{"formula": "hcp Li", "sg": "#194", "xc": "GGA-PBE", "C13 [GPa]": 4.78, "C33 [GPa]": 32.31, "C44 [GPa]": 4.06, "orientationally averaged unscreened plasma frequency [eV]": 6.538, "intraband plasma energy for polarisation parallel to the basal plane [eV]": 6.541, "Drude ħω_p (c-axis component) [eV]": 6.532, "experiment": "Li (Im-3m): plasma energy 6.4 eV (Drude fit to optical data), plasma energy 6.4 eV (by fitting optical data)"}
{"formula": "Al2AsSb", "sg": "P-4m2", "xc": "GGA-PBEsol", "C13 [GPa]": 46.40, "C33 [GPa]": 91.82, "C44 [GPa]": 42.18, "Poisson's ratio (Voigt–Reuss–Hill average)": 0.272, "Vickers hardness HV from an empirical formula [GPa]": 5.008, "longitudinal wave speed cL in a polycrystal [km/s]": 5.144}
{"formula": "ScInGaN3", "sg": "P3m1", "xc": "GGA-PBEsol", "C13 [GPa]": 101.1, "C33 [GPa]": 397.4, "C44 [GPa]": 94.34, "Poisson's ratio (Voigt–Reuss–Hill average)": 0.280, "longitudinal wave speed cL in a polycrystal [km/s]": 7.109, "isotropic aggregate VS [km/s]": 3.928}
{"formula": "GaAl₂Sb₂As", "sg": "#119", "xc": "GGA-PBEsol", "C13 [GPa]": 43.39, "C33 [GPa]": 85.88, "C44 [GPa]": 41.01, "Poisson's ratio (Voigt–Reuss–Hill average)": 0.266, "Vickers hardness HV from an empirical formula [GPa]": 4.905, "longitudinal wave speed cL in a polycrystal [km/s]": 4.724}
{"formula": "AlB₂N₂P", "sg": "#119", "xc": "GGA-PBEsol", "C13 [GPa]": 136.7, "C33 [GPa]": 397.9, "C44 [GPa]": 198.4, "Poisson's ratio (Voigt–Reuss–Hill average)": 0.195, "Vickers hardness HV from an empirical formula [GPa]": 25.03, "longitudinal wave speed cL in a polycrystal [km/s]": 11.70}
{"formula": "gamma-MoC", "sg": "P-6m2", "case": "at 10 GPa", "xc": "GGA-PBEsol", "C13 [GPa]": 210.4, "C33 [GPa]": 966.9, "C44 [GPa]": 297.8, "Poisson's ratio (Voigt–Reuss–Hill average)": 0.230, "longitudinal wave speed cL in a polycrystal [km/s]": 9.283, "isotropic aggregate VS [km/s]": 5.496, "experiment": "MoC (hexagonal) at ambient pressure: Poisson's ratio 0.204"}
{"formula": "AlB₂P₂As", "sg": "#119", "xc": "r²SCAN+D4", "C13 [GPa]": 73.46, "C33 [GPa]": 264.2, "C44 [GPa]": 110.5, "Poisson's ratio (Voigt–Reuss–Hill average)": 0.195, "Vickers hardness HV from an empirical formula [GPa]": 14.77, "longitudinal wave speed cL in a polycrystal [km/s]": 8.671}
{"formula": "Os", "sg": "#194", "xc": "GGA-PBE", "C13 [GPa]": 226.3, "C33 [GPa]": 825.4, "C44 [GPa]": 252.9, "Poisson's ratio (Voigt–Reuss–Hill average)": 0.237, "longitudinal wave speed cL in a polycrystal [km/s]": 5.836, "isotropic aggregate VS [km/s]": 3.425, "experiment": "C13 217.8 GPa (single crystal, 300 K), C33 819.9 GPa (single crystal, 300 K), C44 270 GPa (single crystal), Poisson's ratio 0.25 (hcp, 298 K, annealed), longitudinal speed of sound 5750 m/s, or 5.75 km/s (polycrystal, 293 K), transverse speed of sound 3340 m/s, or 3.34 km/s (hcp)"}
{"formula": "TiSi2C3", "sg": "I-4m2", "case": "+1% biaxial strain in the (001) plane", "xc": "GGA-PBEsol", "C13 [GPa]": 135.6, "C33 [GPa]": 304.4, "C44 [GPa]": 74.54, "strain-induced change in total energy [meV/atom]": 2.215, "average in-plane stress (σxx + σyy)/2 (tensile > 0) [GPa]": 3.249, "Poisson's ratio (Voigt–Reuss–Hill average)": 0.305}
{"formula": "AgAl₃", "sg": "#139", "xc": "GGA-PBEsol", "C13 [GPa]": 54.33, "C33 [GPa]": 164.7, "C44 [GPa]": 15.68, "orientationally averaged unscreened plasma frequency [eV]": 10.14, "intraband plasma energy for polarisation parallel to the basal plane [eV]": 10.32, "Drude ħω_p (c-axis component) [eV]": 9.769}
{"formula": "GaAl₂P₂As", "sg": "#119", "xc": "BLYP+D3", "C13 [GPa]": 51.27, "C33 [GPa]": 116.3, "C44 [GPa]": 61.67, "Poisson's ratio (Voigt–Reuss–Hill average)": 0.231, "Vickers hardness HV from an empirical formula [GPa]": 7.171, "longitudinal wave speed cL in a polycrystal [km/s]": 6.462}
{"formula": "α-MoB2", "sg": "P6/mmm", "xc": "GGA-PBEsol", "C13 [GPa]": 236.5, "C33 [GPa]": 426.9, "C44 [GPa]": 164.0, "Poisson's ratio (Voigt–Reuss–Hill average)": 0.268, "longitudinal wave speed cL in a polycrystal [km/s]": 8.587, "isotropic aggregate VS [km/s]": 4.835}
{"formula": "CaMg₂Bi₂", "sg": "#164", "case": "at 4 GPa", "xc": "GGA-PBEsol", "C13 [GPa]": 35.67, "C33 [GPa]": 81.70, "C44 [GPa]": 34.27, "Poisson's ratio (Voigt–Reuss–Hill average)": 0.277, "longitudinal wave speed cL in a polycrystal [km/s]": 3.853, "isotropic aggregate VS [km/s]": 2.139}
{"formula": "MgGeN₂", "sg": "#166", "xc": "GGA-PBEsol", "C13 [GPa]": 53.92, "C33 [GPa]": 432.3, "C44 [GPa]": 130.7, "Poisson's ratio (Voigt–Reuss–Hill average)": 0.193, "longitudinal wave speed cL in a polycrystal [km/s]": 8.555, "isotropic aggregate VS [km/s]": 5.275}
{"formula": "ZrNbC", "sg": "R3m", "xc": "GGA-PBEsol", "C13 [GPa]": 107.0, "C33 [GPa]": 274.6, "C44 [GPa]": 19.14, "orientationally averaged unscreened plasma frequency [eV]": 4.510, "intraband plasma energy for polarisation parallel to the basal plane [eV]": 4.321, "Drude ħω_p (c-axis component) [eV]": 4.866}
{"formula": "WN", "sg": "#194", "xc": "GGA-PBEsol", "C13 [GPa]": 312.4, "C33 [GPa]": 527.7, "C44 [GPa]": 87.19, "Poisson's ratio (Voigt–Reuss–Hill average)": 0.364, "longitudinal wave speed cL in a polycrystal [km/s]": 5.810, "isotropic aggregate VS [km/s]": 2.685}
{"formula": "TiMoGe₂", "sg": "#99", "xc": "r2SCAN meta-GGA", "C13 [GPa]": 101.1, "C33 [GPa]": 359.2, "C44 [GPa]": 68.80, "orientationally averaged unscreened plasma frequency [eV]": 5.168, "intraband plasma energy for polarisation parallel to the basal plane [eV]": 6.010, "Drude ħω_p (c-axis component) [eV]": 2.809}
{"formula": "Sc₂GaN₃", "sg": "#139", "case": "-3% uniaxial strain along [001]", "xc": "GGA-PBEsol", "C13 [GPa]": 156.3, "C33 [GPa]": 486.1, "C44 [GPa]": 156.6, "strain-induced change in total energy [meV/atom]": 9.993, "uniaxial stress (+ tensile, − compressive) [GPa]": -10.16, "Poisson's ratio (Voigt–Reuss–Hill average)": 0.226}
{"formula": "BeZnS₂", "sg": "#115", "xc": "GGA-PBEsol", "C13 [GPa]": 68.06, "C33 [GPa]": 133.9, "C44 [GPa]": 61.08, "Poisson's ratio (Voigt–Reuss–Hill average)": 0.275, "longitudinal wave speed cL in a polycrystal [km/s]": 6.576, "isotropic aggregate VS [km/s]": 3.662}
{"formula": "ScAlN2", "sg": "P3m1", "case": "-3% biaxial strain in the (0001) plane", "xc": "GGA-PBEsol", "C13 [GPa]": 135.4, "C33 [GPa]": 263.2, "C44 [GPa]": 46.88, "strain-induced change in total energy [meV/atom]": 16.16, "average in-plane stress (σxx + σyy)/2 (tensile > 0) [GPa]": -7.476, "Poisson's ratio (Voigt–Reuss–Hill average)": 0.349}
{"formula": "NaTiS₂", "sg": "#166", "xc": "GGA-PBEsol", "C13 [GPa]": 40.24, "C33 [GPa]": 111.8, "C44 [GPa]": 40.99, "Poisson's ratio (Voigt–Reuss–Hill average)": 0.242, "longitudinal wave speed cL in a polycrystal [km/s]": 6.219, "isotropic aggregate VS [km/s]": 3.628}
{"formula": "Cu₃Ni", "sg": "#187", "xc": "GGA-PBEsol", "C13 [GPa]": 105.0, "C33 [GPa]": 320.2, "C44 [GPa]": 51.03, "Poisson's ratio (Voigt–Reuss–Hill average)": 0.337, "longitudinal wave speed cL in a polycrystal [km/s]": 5.363, "isotropic aggregate VS [km/s]": 2.661}
{"formula": "HfNbC2", "sg": "P4/mmm", "xc": "GGA-PBEsol", "C13 [GPa]": 106.0, "C33 [GPa]": 662.1, "C44 [GPa]": 183.1, "orientationally averaged unscreened plasma frequency [eV]": 6.135, "intraband plasma energy for polarisation parallel to the basal plane [eV]": 5.924, "Drude ħω_p (c-axis component) [eV]": 6.536}
{"formula": "breithauptite (NiSb)", "sg": "#194", "xc": "GGA-PBEsol", "C13 [GPa]": 90.66, "C33 [GPa]": 203.3, "C44 [GPa]": 69.79, "orientationally averaged unscreened plasma frequency [eV]": 6.356, "intraband plasma energy for polarisation parallel to the basal plane [eV]": 6.540, "Drude ħω_p (c-axis component) [eV]": 5.970}